CsOsWO6 (Imma) by r2SCAN+U → largest atomic moment 1.14 μB, magnetisation 0.00 T, lead of parallel spins over the best other order -123 meV per magnetic atom
CrB-type scandium monosilicide by r2SCAN → density 3.35 g/cm³, cohesive energy 5.22 eV/atom, states at Fermi level 0.486 per eV per atom [expt.: density 3.363 g/cm³ (X-ray)]
Pb2La2O7 (Fd-3m, #227) by r2SCAN → formation energy -2.33 eV/atom
KFeO3 (P63/mmc, #194) by r2SCAN+U → largest atomic moment 2.65 μB, magnetisation 0.00 T, lead of parallel spins over the best other order -153 meV per magnetic atom
double perovskite Ba2FeWO6 (Fm-3m, #225) by r2SCAN → density 7.64 g/cm³, energy above competing phases -2 meV/atom, cohesive energy 6.04 eV/atom, states at Fermi level 0.22 per eV per atom
GdAlBr (P-3m1) by r2SCAN+rVV10 → formation energy -1.20 eV/atom
EuGaSnH (P3m1, #156) by r2SCAN → formation energy -0.55 eV/atom
TlPaSe3 (Pm-3m, #221) by r2SCAN+rVV10 → shear modulus 25 GPa, Young's modulus 66 GPa
rubidium hexafluorobismuthate (Fm-3m, #225) by G0W0 from r2SCAN (with r2SCAN's spin-orbit coupling added) → computed least direct gap by G0W0 with spin-orbit coupling 8.57 eV, computed excess of the least direct gap over the band gap by G0W0 with spin-orbit coupling 0.00 eV
SrCaOs4As4 (P4/mmm, #123), no spin by r2SCAN → shear modulus 48 GPa, Young's modulus 124 GPa
Heusler ScNi2Sn (Fm-3m, #225) by PBE → volume 15.4 Å³/atom [expt.: volume 15.10 Å³/atom (diffraction)]
Lu5Mn2O12 (C2/m, #12) by PBE → density 8.44 g/cm³, energy above competing phases -18 meV/atom, cohesive energy 6.38 eV/atom, states at Fermi level 0.43 per eV per atom
Sr2OsO5 (C2/c, #15) by r2SCAN → volume 14.4 Å³/atom
LiCaAgC4 (P1) by HSE06 → computed band gap 4.02 eV
GdCo2Si2 (I4/mmm, #139) by PBE → bulk modulus 141 GPa
L-SbOF (Pnma) by r2SCAN → formation energy -1.88 eV/atom
Sr2ScRuO6 (I4/m, #87) by r2SCAN → formation energy -2.77 eV/atom
Ba3VO3(BO3) (P-3, #147) by r2SCAN+U → density 4.82 g/cm³, energy above competing phases 44 meV/atom
V4BeSiSb2 (I4/mcm), no spin by r2SCAN → density 6.85 g/cm³, cohesive energy 4.16 eV/atom, states at Fermi level 0.79 per eV per atom
IrSCl3 (P21, #4) by r2SCAN+rVV10 → magnetic moment 0.00 μB/atom
K2CuCd2O2(CO3)2 (Cmce, #64) by r2SCAN → formation energy -1.49 eV/atom
Na3Li2Mn6P6 (Cmm2, #35) by r2SCAN → formation energy -0.67 eV/atom
Sr2CaBr6 (Pbcn, #60) by HSE06 → computed least direct gap 5.85 eV
Pb2CdWO6 (Fm-3m) by r2SCAN → formation energy -1.66 eV/atom
BeAlB (F-43m, #216) by r2SCAN → formation energy -0.09 eV/atom
LaIr4B4 (P42/n) by PBE → density 13.25 g/cm³, cohesive energy 7.08 eV/atom, states at Fermi level 0.27 per eV per atom
dolomite-type barium titanium borate by r2SCANh → volume 12.0 Å³/atom [expt.: volume 11.92 Å³/atom (diffraction)]
ordered Ba0.5Sr0.5I2 (Pca21, #29) by HSEsol → magnetic moment 0.00 μB/atom
IrAu3Zn4 (Pmm2, #25) by r2SCAN → shear modulus 41 GPa, Young's modulus 113 GPa
SrW2P2 (I4/mmm) by PBE → volume 20.0 Å³/atom
BaInO2F (Pmma, #51) by r2SCAN → formation energy -2.70 eV/atom
BaAl4Te7 (Pmn21, #31) by r2SCAN+rVV10 → volume 33.3 Å³/atom